CaSrF$_{4}$ (P4/nmm, No. 129) was studied in PBE+D3(BJ), where its calculated direct gap E$_{g}$,dir equals 5.560 eV. Within SevenNet-0+D3(BJ) (machine-learned potential), Cu$_{2}$InAlO$_{4}$ (P2/m, No. 10) (ε_[010] = +0.75%, uniaxial) is found to have a strain energy per atom of 0.305 meV atom⁻¹ and a uniaxial stress (+ tensile, − compressive) of 1.073 GPa. Within PET-OMat-S (machine-learned potential), CuSb2GaSe5 (P3m1) (remark: doubtful: it includes the strain energy of another functional's geometry) is found to have an E$_{f}$ of -0.2 eV/atom. Al$_{2}$PSb (P-4m2, No. 115) (ε_[100] = -2.4%, uniaxial) was studied in HSE06, where its calculated direct gap E$_{g}$,dir equals 1.055 eV. Within HSE06@PBE, Cs$_{2}$AgYCl$_{6}$ (Fm-3m, No. 225) (uniaxial strain ∥ [001]: +4.5%, transverse dimensions constant) is found to have a calculated bandgap energy of 5.2 eV. Experiment gives unstrained Sb2SeTe2 (R-3m) a band gap of 0.34 eV (296 K, optical transmission). Within HSEsol, tetradymite-type Sb$_{2}$SeTe$_{2}$ (R-3m, No. 166) (-0.8% (0001) biaxial strain) (remark: doubtful: the step to a band edge, which was taken from another method's bands, may not hold here) is found to have a calculated bandgap energy of 0.0 eV. Within SevenNet-l3i5 (machine-learned potential), PbGe2SiO8 (C2) (+1% uniaxial strain along [100], other dimensions held) is found to have a strain energy per atom of 0.104 meV atom⁻¹ and a uniaxial stress (+ tensile, − compressive) of 0.200 GPa. Within PBE, AuIn$_{8}$Sb (C222, No. 21) is found to have a volume per atom of 28 Å3/atom. Within GW (G₀W₀@PBE), ScAlN2 (P4/mmm) (+3% biaxial strain in the (100) plane) is found to have a calculated bandgap energy of 1.6 eV. VIr$_{2}$NiSi$_{4}$ (P4/mmm, No. 123) was studied in PET-OMat-S (machine-learned potential), where its E$_{f}$ equals -0.3 eV/atom. Within r2SCAN, TaNbN$_{2}$ (Pmma, No. 51) (ε_[010] = +0.5%, uniaxial) is found to have a DOS within ~0.2 eV of E$_{F}$ of 0.163 states/eV per atom, a strain energy per atom of 0.428 meV atom⁻¹ and a uniaxial stress (+ tensile, − compressive) of 2.665 GPa. When SiC (hexagonal, P63mc) is measured, the Young's modulus is 480 GPa (293 K). When SiC (phase not stated) is measured, the shear modulus is 179 GPa (298 K). SiC (P-6m2, No. 187) was studied in GFN1-xTB (tight binding), where its Voigt–Reuss–Hill shear modulus equals 121.5 GPa, its VRH-averaged elastic modulus E equals 302.5 GPa, its second-order elastic constant C$_{11}$ equals 375.6 GPa, its second-order elastic constant C$_{12}$ equals 113.6 GPa, its second-order elastic constant C$_{13}$ equals 88.93 GPa and its second-order elastic constant C$_{33}$ equals 447.4 GPa. Within PBEsol, ZrCo$_{7}$Si$_{8}$ (Pmmm, No. 47) is found to have a volume per atom of 12 Å3/atom. Within MEAM (force field), hcp Ti (+2.4% (0001) biaxial strain) (remark: without LO-TO splitting) is found to have a top zone-centre optical mode of 254 cm^-1. InGaAs$_{2}$ (P3m1, No. 156) (+3% (11-20) biaxial strain) was studied in PBE, where its strain component in the direction normal to (11-20) equals -1.670 %. Within r2SCAN, half-Heusler ErNiSb (remark: doubtful) is found to have a DOS within ~0.2 eV of E$_{F}$ of 0.267 states/eV per atom and a spin polarization ratio near the Fermi energy of -80.95 %.